{"compound": "tetragonal O₅SbTa", "space_group": "I4mm, tetragonal", "method": "LDA+U", "remark": "without LO-TO splitting", "ω_max(Γ) [cm⁻¹]": 1016}
{"compound": "trigonal C₂PbSi", "space_group": "P3m1, trigonal", "method": "HSE06@PBE", "calculated smallest valence-to-conduction band gap at the same k-point [eV]": 0.938}
{"compound": "trigonal MoSSe", "space_group": "P-3m1, trigonal", "observed": "MoSSe (P3m1): optical gap 1.68 eV (film, 1 layer, photoluminescence)", "method": "PBE+D3(BJ)", "calculated band-gap energy [eV]": 0.57}
{"compound": "orthorhombic AgPbPt", "space_group": "Imma, orthorhombic", "method": "DFT-PBE", "V/N [Å³/atom]": 20.9}
{"compound": "trigonal CGeSiSn", "space_group": "P3m1, trigonal", "method": "MS2", "remark": "doubtful: it includes the strain energy of another functional's geometry", "E_f [eV per atom]": 0.40}
{"compound": "trigonal MgO₂Zn", "space_group": "P3m1, trigonal", "system": "under biaxial strain of -1% in the (10-10) plane", "method": "CHGNet 0.3.0 (machine-learned potential)", "E_strain [meV per atom]": 1.703, "average in-plane stress (tensile positive) [GPa]": -2.756}
{"compound": "trigonal C₄Nb₃Ru₂Ta₃", "space_group": "P-3m1, trigonal", "method": "DFT-PBE", "V/N [Å³/atom]": 13.1}
{"compound": "orthorhombic O₄TaV", "space_group": "Cmmm, orthorhombic", "system": "in the unit cell of TaNbO₄", "method": "DFT-PBE", "magnetic moment [μ_B/atom]": 0.32}
{"compound": "cubic SrTiO3", "space_group": "Pm-3m", "system": "+0.8% uniaxial strain along [111]", "method": "PET-OMAD-S (machine-learned potential)", "E_strain [meV per atom]": 0.632, "uniaxial normal stress (compression negative) [GPa]": 2.147}
{"compound": "zinc-blende GeSi", "space_group": "F-43m, cubic", "method": "revPBE", "remark": "doubtful: it includes the strain energy of another functional's geometry", "E_f [eV per atom]": 0.04}
{"compound": "hexagonal Mn₆Sn₆Zr", "space_group": "P6/mmm, hexagonal", "observed": "a = 5.462, c = 8.992 Å (300 K, neutron powder diffraction)", "method": "DFT-PBE", "cell length a [angstrom]": 5.400, "c lattice constant [angstrom]": 8.954}
{"compound": "orthorhombic potassium metaplumbate", "space_group": "Cmcm, orthorhombic", "method": "DFT-PBE", "remark": "without LO-TO splitting", "ω_max(Γ) [cm⁻¹]": 589}
{"compound": "monoclinic Ge₅Si₁₁", "space_group": "Pm, monoclinic", "system": "under biaxial strain of +1% in the (001) plane", "method": "MACE-MPA-0 (machine-learned potential)", "E_strain [meV per atom]": 2.377, "average in-plane stress (tensile positive) [GPa]": 1.768}
{"compound": "orthorhombic C₆Ta₅Ti", "space_group": "Pmmm, orthorhombic", "observed": "C6Ta5Ti (alloy, Fm-3m): Young's modulus 544 GPa", "method": "PET-MAD-S 1.6 (machine-learned potential)", "G_VRH [GPa]": 152.6, "E_VRH [GPa]": 381.3}
{"compound": "zinc-blende GeSn", "method": "DFT-PBEsol", "V/N [Å³/atom]": 30.2}
{"compound": "rhombohedral CdMgSSe", "space_group": "R3m, rhombohedral", "method": "DFT-PBEsol", "V/N [Å³/atom]": 20.3}
{"compound": "Mg2SiO4", "space_group": "P-3m1", "system": "+1.5% biaxial strain in the (10-10) plane", "observed": "unstrained Mg2SiO4 (spinel, Fd-3m): highest zone-centre phonon 837 cm⁻¹ (powder, micro-Raman)", "method": "rigid-ion Morse (force field)", "remark": "without LO-TO splitting", "ω_max(Γ) [cm⁻¹]": 881}
{"compound": "tetragonal Mn₄SeTe₃", "space_group": "P4mm, tetragonal", "system": "under biaxial strain of +1% in the (001) plane", "method": "DFT-PBE", "magnetic moment [μ_B/atom]": 0.00}
{"compound": "monoclinic Cl₄FeNi", "space_group": "C2/m, monoclinic", "method": "rev-vdW-DF2", "E_f [eV per atom]": -0.79}
{"compound": "Fe2Si5", "space_group": "P4/mmm", "method": "DFT (r2SCAN)", "density of electronic states g(E) within roughly 0.4 eV on either side of the Fermi level [states/eV per atom]": 0.333}
{"compound": "orthorhombic HfO₈Si₂Zr", "space_group": "C222, orthorhombic", "system": "+0.5% [100] uniaxial strain", "method": "PET-OMAD-S (machine-learned potential)", "V/N [Å³/atom]": 11.3}
{"compound": "2H-gallium monophosphide", "system": "under biaxial strain of +3% in the (0001) plane", "observed": "unstrained GaP (F-43m): volume 20.24 Å³/atom (diffraction)", "method": "DFT-PBEsol", "V/N [Å³/atom]": 21.5}
{"compound": "FeB-type PtY", "space_group": "Pnma, orthorhombic", "method": "DFT (r2SCAN)", "V/N [Å³/atom]": 22.1}
{"compound": "PbSb2O6-type CaSb2O6", "space_group": "P-31m", "method": "DFT-PBE", "average electron effective mass [m₀]": 0.41}
{"compound": "monoclinic hafnium titanate", "space_group": "C2, monoclinic", "system": "under biaxial strain of +2% in the (001) plane", "method": "PET-OMat-S (machine-learned potential)", "V/N [Å³/atom]": 13.2}
{"compound": "tetragonal AsN₂Th₂", "space_group": "I4/mmm, tetragonal", "system": "external pressure of 2 GPa", "method": "DFT-PBEsol", "V/N [Å³/atom]": 19.6}
{"compound": "monoclinic O₆Se₂TiZr₃", "space_group": "Pm, monoclinic", "method": "SevenNet-l3i5 (machine-learned potential)", "V/N [Å³/atom]": 15.6}
{"compound": "1T-stannic selenide", "space_group": "P-3m1, trigonal", "system": "+0.5% [11-20] uniaxial strain", "observed": "unstrained SnSe2 (P-3m1): volume 25.73 Å³/atom (diffraction)", "method": "PBE+D3", "V/N [Å³/atom]": 26.9}
{"compound": "Ga2CO", "space_group": "R3m", "method": "DFT-PBE", "cell length a [angstrom]": 3.328, "c lattice constant [angstrom]": 16.02, "density [g/cc]": 5.428, "average nearest-neighbor distance [angstrom]": 1.986}
{"compound": "tetragonal MoNTi", "space_group": "I4₁md, tetragonal", "system": "+2.4% [100] uniaxial strain", "method": "PET-MAD-S 1.6 (machine-learned potential)", "E_strain [meV per atom]": 6.892, "uniaxial normal stress (compression negative) [GPa]": 7.602}
{"compound": "CdZn3SSe3", "space_group": "R3m", "system": "-2% uniaxial strain along [1-100]", "method": "DFT (r2SCAN)", "average electron effective mass [m₀]": 0.13}
{"compound": "cubic In₄SSe₃", "space_group": "Pm-3m, cubic", "system": "-1.5% [111] uniaxial strain", "method": "DFT-PBEsol", "wavenumber of the lowest-lying optical phonon at the Brillouin zone centre (negative if imaginary) [cm⁻¹]": 34.26}